CoSb2-type IrN2 by HSE06 => theoretical minimum vertical gap between the valence and conduction bands 1.75 eV
orthorhombic Sr3CaO4 in Cmmm by HSE06 => theoretical minimum vertical gap between the valence and conduction bands 4.83 eV
monoclinic K5AuCl4 in C2/m by HSE06 => theoretical minimum vertical gap between the valence and conduction bands 3.96 eV
tetragonal Li2MgF4 in P4122 by HSE06 => theoretical minimum vertical gap between the valence and conduction bands 10.19 eV
Ra4Al2O7 in P21/c by HSE06 => theoretical minimum vertical gap between the valence and conduction bands 4.65 eV
tetragonal GeSi3 in P-4m2 by HSE06 => theoretical minimum vertical gap between the valence and conduction bands 1.20 eV
monoclinic Rb2Zn2O3 in P21/c by HSE06 => theoretical minimum vertical gap between the valence and conduction bands 3.07 eV
2H-InSe in P63/mmc by HSE06+D3 => theoretical minimum vertical gap between the valence and conduction bands 1.20 eV, mass density 5.69 g/cc, ΔE vs. competing phases 9 meV per atom [experiment: band gap = 1.34 eV (single crystal, 17 K, optical absorption edge), density = 5.55 g/cm³ (hexagonal)]
B6O in R-3m by HSE06 => theoretical minimum vertical gap between the valence and conduction bands 2.81 eV
monoclinic TiPN3 in C2/c by HSE06 => theoretical minimum vertical gap between the valence and conduction bands 2.10 eV
monoclinic ZnAs2 in P21/c by r2SCAN => theoretical minimum vertical gap between the valence and conduction bands 0.52 eV [experiment: band gap = 0.92 eV]
O3-NaScO2 in R-3m by r2SCAN => theoretical minimum vertical gap between the valence and conduction bands 5.24 eV
defect chalcopyrite CdIn2Te4 in I-4 by HSE06+D3 => theoretical minimum vertical gap between the valence and conduction bands 1.72 eV, mass density 6.03 g/cc, ΔE vs. competing phases -19 meV per atom [experiment: smallest direct gap = 1.25 eV, density = 5.9 g/cm³ (defect chalcopyrite)]
monoclinic CaIn2F8 in C2/m by HSE06 => theoretical minimum vertical gap between the valence and conduction bands 6.75 eV
B2S2O9 in C2 by HSE06 => theoretical minimum vertical gap between the valence and conduction bands 9.37 eV
ilmenite MgTiO3 by HSE06 => theoretical minimum vertical gap between the valence and conduction bands 5.33 eV [experiment: band gap = 3.7 eV (298 K)]
tetragonal CaMg2Ga2N4 in P42/m by HSE06 => theoretical minimum vertical gap between the valence and conduction bands 2.70 eV, mass density 4.22 g/cc, ΔE vs. competing phases 12 meV per atom
Y4Zr3O12 in P1 by HSE06 => theoretical minimum vertical gap between the valence and conduction bands 5.93 eV, mass density 5.45 g/cc, ΔE vs. competing phases 29 meV per atom
orthorhombic Li2GeO3 in Cmc21 by HSE06 => theoretical minimum vertical gap between the valence and conduction bands 5.78 eV, mass density 3.50 g/cc, ΔE vs. competing phases -37 meV per atom [experiment: optical gap = 6.0 eV, density = 3.5 g/cm³ (single crystal, 293 K, ultrasonic velocity)]
orthorhombic Ca2HfO4 in Pbam by HSE06 => theoretical minimum vertical gap between the valence and conduction bands 5.47 eV, theoretical band-gap energy (incl. SOC) 5.46 eV
rhombohedral Al2S3 in R-3m by HSE06+D3 => theoretical minimum vertical gap between the valence and conduction bands 2.70 eV, mass density 2.85 g/cc, ΔE vs. competing phases 69 meV per atom [experiment: Al2S3 (P61): band gap = 4.1 eV; Al2S3 (wurtzite): density = 2550 kg/m³]
CaGeO3 perovskite in Pnma by HSE06 => theoretical minimum vertical gap between the valence and conduction bands 3.96 eV
tetragonal ZnAl2Se4 in I-4 by r2SCAN => theoretical minimum vertical gap between the valence and conduction bands 2.87 eV [experiment: band gap = 3.52 eV (at 13 K, by optical spectroscopy, on a single crystal)]
tetradymite-type Bi2Te2Se in R-3m by HSE06 => theoretical minimum vertical gap between the valence and conduction bands 0.76 eV [experiment: band gap = 0.3 eV]